{"compound": "monoclinic VCrH", "space_group": "Cm", "system": "+3% (001) biaxial strain", "method": "PET-MAD-S 1.6 (machine-learned potential)", "strain-induced change in total energy [meV atom⁻¹]": 11.89, "mean in-plane normal stress in the tension-positive convention [GPa]": 7.157}
{"compound": "monoclinic NbVWS8", "space_group": "Cm", "system": "pressurized to 1 GPa", "method": "rev-vdW-DF2", "cell volume per atom [Å3/atom]": 26}
{"compound": "ZrSnS4", "system": "sheet", "method": "MACE-MPA-0 (machine-learned potential)", "ΔH_f [eV per atom]": -0.9}
{"compound": "BN", "space_group": "P-6m2", "system": "+1% biaxial strain in the (0001) plane", "method": "optB88-vdW", "lowest zone-center optical phonon frequency (negative if imaginary) [cm^-1]": 53.21}
{"compound": "L21 AuAgZn2", "method": "r²SCAN", "remark": "doubtful: it includes the strain energy of another functional's geometry", "ΔH_f [eV per atom]": -0.1}
{"compound": "tetragonal ScInN2", "space_group": "P4/mmm", "method": "LDA", "cell volume per atom [Å3/atom]": 12}
{"compound": "rhombohedral GeSi7", "space_group": "R3", "method": "GFN1-xTB (tight binding)", "cell volume per atom [Å3/atom]": 20}
{"compound": "B3 aluminium phosphide", "system": "+1.5% (001) biaxial strain", "method": "RPBE", "cell volume per atom [Å3/atom]": 22}
{"compound": "SiGe", "space_group": "P-3m1", "system": "+1.6% biaxial strain in the (11-20) plane", "method": "BLYP", "lowest zone-center optical phonon frequency (negative if imaginary) [cm^-1]": 88.04}
{"compound": "RuCo", "space_group": "P3m1", "system": "-0.8% uniaxial strain along [0001]", "method": "MACE-MPA-0 (machine-learned potential)", "cell volume per atom [Å3/atom]": 13}
{"compound": "rock-salt scandium mononitride", "space_group": "Fm-3m", "method": "r²SCAN", "Poisson's ratio from the Hill-averaged bulk and shear moduli": 0.188, "longitudinal wave speed c_L in a polycrystal [km/s]": 10.14, "isotropic aggregate V_S [km/s]": 6.283, "Θ_D (elastic) [K]": 914.4, "measured": "Debye temperature 721 K"}
{"compound": "monoclinic Sc3SbSe3Te3", "space_group": "Cm", "method": "SevenNet-l3i5 (machine-learned potential)", "remark": "without LO-TO splitting", "top zone-centre optical mode [cm^-1]": 245}
{"compound": "Ta2NbVO10", "space_group": "Pm", "method": "PBE+U", "theoretical band gap E_g [eV]": 1.6}
{"compound": "δ-WN", "space_group": "P-6m2", "method": "LDA", "cell volume per atom [Å3/atom]": 10, "measured": "volume 10.23 Å³/atom (diffraction)"}
{"compound": "tetragonal Zn2SeTe", "space_group": "P-4m2", "method": "rev-vdW-DF2", "cell volume per atom [Å3/atom]": 26}
{"compound": "orthorhombic AlB7N8", "space_group": "Imm2", "method": "GFN1-xTB (tight binding)", "remark": "doubtful: it relaxed to a cell whose proportions differ from the given one's by over 8%", "cell volume per atom [Å3/atom]": 11}